First-principles data

## SO$_{2}$ (space group Aea2), uniaxial strain ε = +2% along [010]
GLLB-SC results
directionally averaged hole effective mass (harmonic mean): 2.548 m_0

## AcCd2BiO6 (space group R3), -1.2% biaxial strain in the (0001) plane
DFT-PBEsol results
remark: doubtful
directionally averaged hole effective mass (harmonic mean): 2.571 m_0

## SrNb2O6 (space group P-31m), -0.8% biaxial strain in the (0001) plane
vdW-DF2 results
remark: doubtful
directionally averaged hole effective mass (harmonic mean): 3.506 m_0

## Y2MnS4 (space group Fd-3m, cubic), +3% uniaxial deformation along [001]
DFT (LDA) results
directionally averaged hole effective mass (harmonic mean): 0.345 m_0
maximum site-projected spin moment: 4.026 μ_B
spin-orbit-induced magnetic anisotropy energy (positive for an easy axis): -0.001 meV atom⁻¹
volumetric magnetocrystalline anisotropy K$_{mc}$ (positive for easy axis, negative for easy plane): -0.005 MJ/m³
orbital magnetic moment μ$_{L}$ of the most magnetic species: 0.006 μ_B
strain energy: 3.707 meV atom⁻¹

## MgPb$_{2}$Si$_{2}$O$_{7}$ (space group P$\bar{4}$2$_{1}$m)
DFT-PBEsol results
directionally averaged hole effective mass (harmonic mean): 2.612 m_0
shear modulus (VRH average): 35.13 GPa
polycrystalline Young's modulus (Hill): 91.69 GPa
elastic modulus C$_{11}$: 125.5 GPa
elastic modulus C$_{12}$: 64.45 GPa

## 2H-WSe2 (space group P63/mmc)
TASK results
directionally averaged hole effective mass (harmonic mean): 0.785 m_0
experiment: WSe2 (1H monolayer, P63/mmc): hole mass = 0.42 m_e (monolayer, doped, scanning SET compressibility)

## C$_{3}$H$_{5}$N$_{9}$ (space group P$\bar{1}$)
r2SCAN+D3(BJ)-ATM results
directionally averaged hole effective mass (harmonic mean): 5.486 m_0

## CdMg3O4 (space group Pmm2)
DFT-PBEsol results
remark: doubtful
directionally averaged hole effective mass (harmonic mean): 2.202 m_0

## Pb$_{4}$H$_{6}$Cl$_{10}$Si$_{4}$ (space group P$\bar{1}$), uniaxial strain ε = -2.4% along [100]
GLLB-SC results
remark: doubtful
directionally averaged hole effective mass (harmonic mean): 6.591 m_0

## C$_{22}$H$_{8}$S$_{6}$ (space group P$\bar{1}$), under 1 GPa
PBEsol+D3(BJ) results
directionally averaged hole effective mass (harmonic mean): 2.530 m_0

## ScY$_{3}$O$_{6}$ (space group R3), uniaxial strain ε = -0.8% along [0001]
r2SCAN+D3(BJ)-ATM results
remark: doubtful
directionally averaged hole effective mass (harmonic mean): 2.550 m_0

## TaAlPb$_{2}$O$_{6}$ (space group Fm$\bar{3}$m)
DFT-PBEsol results
directionally averaged hole effective mass (harmonic mean): 0.430 m_0
shear modulus (VRH average): 97.83 GPa
polycrystalline Young's modulus (Hill): 250.2 GPa
elastic modulus C$_{11}$: 297.8 GPa
elastic modulus C$_{12}$: 133.8 GPa